DFT results

| Compound | Space group | System | Functional | Remark | Result | measured |
|---|---|---|---|---|---|---|
| trigonal AlGaP₂ | P3m1, no. 156 | neutral vacancy on the aluminum sublattice (VAl) (site 1 of 3), calculated in a cell of 36 atoms | PBEsol | - | mean outward relaxation of the nearest neighbours around the defect -0.220 angstrom; displacement d_max of the most displaced host atom 0.221 angstrom | - |
| monoclinic Ni₃Pd₂PtIr₂Si₄ | Pm, no. 6 | - | PBE | - | average nearest-neighbor distance for platinum atoms 2.470 angstrom; average nearest-neighbor distance for iridium atoms 2.392 angstrom | - |
| BaMgC2O6 | R-3m | (11-20) surface, 7.5 Å film | HSE06@PBE | - | conduction band minimum below the vacuum level 2.09 eV | - |
| triclinic SnHfSe₃S | P1, no. 1 | - | PBE | - | HfSnS₄–HfSnSe₄ mixing energy (Pc endmembers as reference) 9.647 meV per atom | - |
| defect stannite ZnIn2Se4 | I-42m | - | HSE06@PBE | - | computed band gap Eg 1.58 eV | ZnIn2Se4 (I-42m): band gap 1.82 eV (film, 293 K, optical absorption) |
| rhombohedral SnBeAs₂ | R3m, no. 160 | (112̄0) surface, 6.0 Å thin film | BLYP+D3(BJ) | - | γ_surf 1.00 J/m² | - |
| orthorhombic PdRb₂Te₂ | Immm, no. 71 | (100) surface, 4.0 Å thin film | optB88-vdW | doubtful: it includes the strain energy of another functional's geometry | γ_surf 0.50 J/m² | - |
| 1T-lithium titanium disulfide | P3̄m1, no. 164 | substitutional arsenic on the sulfur site (AsS), 25% As doping | optB88-vdW | - | average DOS within approximately ±0.4 eV of the Fermi level 0.455 states/eV per atom | - |
| trigonal Al₂GaPAs₂ | P3m1, no. 156 | neutral vacancy on the arsenic sublattice (VAs) (next to 3 Al and 1 Ga), calculated in a cell of 24 atoms | PBEsol | doubtful: the moment doesn't fit the electron count, so bands are partly filled on this k-mesh | total magnetic moment per cell 0.824 Bohr magnetons; maximum local spin moment 0.058 Bohr magnetons | - |
| Mn5Si3-type Y₅Si₃ | - | substitutional indium on the silicon site (InSi), sublattice concentration 1/12 | PBEsol | - | unit-cell edge length a 8.408 angstrom; c 6.315 angstrom; doped-site bond distance d_avg, averaged over the 11 nearest neighbours 3.225 angstrom; atomic volume change ΔΩ/Ω0 1.467 % | - |
| monoclinic GaInPAs | Cm, no. 8 | - | PBEsol | - | ΔEf -0.23 eV/atom | - |
| BaSrTa2N2O4 | I-42m | - | PBEsol | - | electron effective mass m* 0.36 m_e | - |
| tetragonal lanthanum vanadate | - | (110) surface, 7.9 Å thin film | PBEsol | - | γ_surf 0.68 J/m² | - |
| tetragonal SrCaO₄ | I422, no. 97 | (100) surface, 12.1 Å thin film | PBEsol | - | nearest-neighbor distance averaged over all atoms 1.814 angstrom; slab thickness d between the centres of the outermost atoms 10.40 angstrom; shortest nearest-neighbor distance 1.486 angstrom | - |
| monoclinic BiSb₃Te₆ | Cm, no. 8 | freestanding sheet, 1-layer-thick film | LDA | - | conduction band minimum below the vacuum level 4.26 eV | - |
| HfTiZr2Nb2N6 | Amm2 | - | rSCAN | doubtful: it includes the strain energy of another functional's geometry | HfZrNbN₃–TiZrNbN₃ mixing energy (I4mm endmembers as reference) 2.266 meV per atom | - |
| tetragonal Mn₂BaP₂ | I4/mmm, no. 139 | (101) surface, 3.6 Å thin film | PBEsol | - | γ_surf 1.37 J/m² | - |
| W3SSe5 | - | sheet | HSEsol | - | computed band gap Eg 2.10 eV | - |
| orthorhombic Nb₂GeSe | Imm2, no. 44 | - | WC | - | average DOS within approximately ±0.4 eV of the Fermi level 0.308 states/eV per atom | - |
| L12 GaFe₃ | Pm3̄m, no. 221 | - | PBE | doubtful: it includes the strain energy of another functional's geometry | ΔEf -0.12 eV/atom | - |
| cubic Au₃W₅ | Im3̄m, no. 229 | - | PBE | - | density ρ 18.81 g/cc; nearest-neighbor distance averaged over all atoms 2.787 angstrom; unit-cell edge length a 6.436 angstrom; mean separation ⟨d⟩ between tungsten and its 8 closest neighbors 2.787 angstrom; mean separation ⟨d⟩ between gold and its 8 closest neighbors 2.787 angstrom | - |
| rhombohedral InAl₅Y₂N₈ | R3̄m, no. 166 | - | HSE06 | - | computed band gap Eg 1.70 eV | - |
| cubic MnBe₃ | Pm3̄m, no. 221 | (111) surface, 11.2 Å thin film | LDA | doubtful | vacuum work function 5.43 eV | - |
| orthorhombic Si₂CN₄ | Aea2, no. 41 | (100) surface, 13.8 Å thin film | optB88-vdW | doubtful: it includes the strain energy of another functional's geometry | γ_surf 1.41 J/m² | - |